DFT results

| Compound | Symmetry | Case | Functional | Remark | Result | lab value |
|---|---|---|---|---|---|---|
| AgCuSbO₃ | Pc | at 10 gigapascals | PBEsol | doubtful | hole mass (harmonic mean over directions) 2.191 m_e | - |
| GaIr₂Ti | I4/mmm | - | r2SCAN | - | density of states within about 0.2 eV of the Fermi level 0.239 states/eV per atom; mean Fermi velocity 7.697 10⁵ m/s | - |
| Ti3Sn | Pm-3m | +2.25% shear strain between [110] and [001] | AM05 | - | density of states within about 0.2 eV of the Fermi level 1.496 states/eV per atom; energy relative to the unstrained cell 2.594 meV/atom; shear stress 2.120 GPa | - |
| C₁₃H₉NSe | P2₁2₁2₁ | - | MACE-MPA-0+D3(BJ) (machine-learned potential) | doubtful: it relaxed to a cell whose proportions differ from the given one's by over 8% | volume 11.1 Å³/atom | volume = 10.91 Å³/atom (163 K, diffraction) |